Computed values

| compound | space group | case | method | remark | result | experimental value |
|---|---|---|---|---|---|---|
| B3 N3 P4 Se2 | No. 143 | - | r²SCAN | - | formation energy from the elements -0.69 eV per atom | - |
| H9 K2 Tc1 | No. 189 | - | r²SCAN | - | formation energy from the elements -0.28 eV per atom | - |
| double perovskite Ba2ZnMoO6 | - | gap: HSE06, wavelength: 589, thickness: 500 | r2SCAN with independent particles and HSE06's gap | - | spread in the absorption edge across light polarizations 0.00 eV; linear absorption coefficient at a wavelength of 589 nm 0.00 per μm; theoretical maximum solar cell efficiency for a film 500 nm thick 0.3 %; IPA optical dielectric constant 5.05; V-number 17.5 | - |
| Ge3 Y5 | No. 193 | - | GGA-PBE | - | formation energy from the elements -0.84 eV per atom | formation enthalpy -718.4 kJ/mol (298.15 K) |
| Mg3MoN4 | Pmn21 | - | r2SCAN with independent particles and HSE06's gap, where absorption reaches 1 per μm | by direct transitions alone, 0.07 eV above the indirect gap | absorption onset (α = 1 μm⁻¹) 4.32 eV | - |
| Bi1 Cl1 I2 O6 | No. 143 | - | r²SCAN | - | computed band gap Eg 3.42 eV | - |
| K3 S3 Sn1 | No. 12 | - | r2SCAN+rVV10 | - | net magnetic moment μ 0.00 Bohr magnetons per atom | - |
| Li1 Pd1 Sn2 | No. 225 | - | r²SCAN | - | crystal density 7.65 g/cc; cohesive energy Ec 3.36 eV per atom; DOS(EF) 0.435 per eV per atom | - |
| H1 In2 Li4 | No. 65 | - | a learned potential, on a structure that the potential relaxed and DFT didn't | - | volume of the MLFF-optimized structure without DFT optimization 15.53 Å³ per atom; ΔEf with both energy and relaxation from an ML potential instead of DFT -0.322 eV per atom; machine-learned force field energy above the hull of competing phases (MLFF-optimised geometry, not optimised by DFT) 57 meV/atom | - |
| In4SnSe4 | Pa-3 | - | r2SCAN+rVV10 | - | V/N 29.0 Å³ per atom | - |
| Br2 I2 Pt1 | No. 65 | - | HSE | - | computed band gap Eg 0.90 eV | - |
| As5 Li11 Si6 Te22 | No. 1 | - | r2SCAN+rVV10 | - | V/N 26.8 Å³ per atom | - |